Calculated properties

Co2FeGa (space group P4/mmm) was studied in r2SCAN meta-GGA, where its calculated band gap equals 0.0 eV. As measured, Co2FeGa (Fm-3m) has a band gap of 0 eV (metallic, no gap).
Within MACE-MPA-0 (machine-learned potential), Ag1 Rb1 S1 (space group No. 187) is found to have an elastic constant C44 of 13.64 GPa, a Poisson's ratio (Hill average) of 0.276, a longitudinal speed of sound in a polycrystal of 3.509 km/s, a transverse speed of sound in a polycrystal of 1.951 km/s and an elastic Debye temperature of 212.7 K.
Au1 Na4 P2 Rb1 (space group No. 166) was studied in GGA-PBEsol, where its lowest optical phonon at the zone centre (negative if imaginary) equals 46.17 cm⁻¹.
Within r2SCAN meta-GGA, ordered Sc0.6In0.4N (space group No. 12) (remark: without LO-TO splitting) is found to have a highest zone-center phonon frequency of 594 cm-1.
Within sX-LDA, scheelite strontium tungsten oxide is found to have a volume of 14 Å³/atom.
Within DFT-LDA, In1 Pd3 (space group No. 221) (ε_biax = -0.75% in the (111) plane) is found to have a lowest optical phonon at the zone centre (negative if imaginary) of 129.9 cm⁻¹.
Within HSE06 hybrid DFT, LaPd2Au2Ag (space group Imm2) is found to have a calculated band gap of 0.0 eV.
27R-carborundum (space group No. 160) (uniaxial [0001] strain of +2%) was studied in r2SCAN meta-GGA (remark: without LO-TO splitting), where its highest zone-center phonon frequency equals 929 cm-1. In experiments on unstrained SiC (3-layer polytype, F-43m), the highest zone-centre phonon is 795 cm⁻¹ (Raman).
ordered MgAl2.5In0.5 (space group No. 21) was studied in TM, where its volume equals 18 Å³/atom.
Within HSE06+D3(BJ), Hf1 Pt1 Se3 Te1 (space group No. 156) (ε_biax = +1.5% in the (0001) plane) is found to have a calculated band gap of 0.0 eV.
plumbous oxide (space group No. 87) was studied in HSE06 hybrid DFT, where its calculated smallest direct gap equals 2.653 eV. Experimentally, PbO (P4/nmm) has a smallest direct gap of 2.84 eV (300 K, optical absorption).
Within r2SCAN meta-GGA, Co1 Li2 O2 S2 Sr2 (space group No. 139) is found to have a volume of 16 Å³/atom.
Within GGA-PBEsol, Ge1 O7 Sc2 Si1 (space group No. 8) is found to have a formation energy of -2.9 eV/atom.
C1 Cs1 O3 (space group No. 167) was studied in HSE06 hybrid DFT, where its volume equals 24 Å³/atom.
Ba2 Br2 F1 H1 (space group No. 115) was studied in DFT-LDA (remark: doubtful: it includes the strain energy of another functional's geometry), where its formation energy equals -2.5 eV/atom.
Within CAM-B3LYP, ordered Pb2ZnS1.5Se1.5 (space group No. 156) is found to have a calculated band gap of 3.5 eV.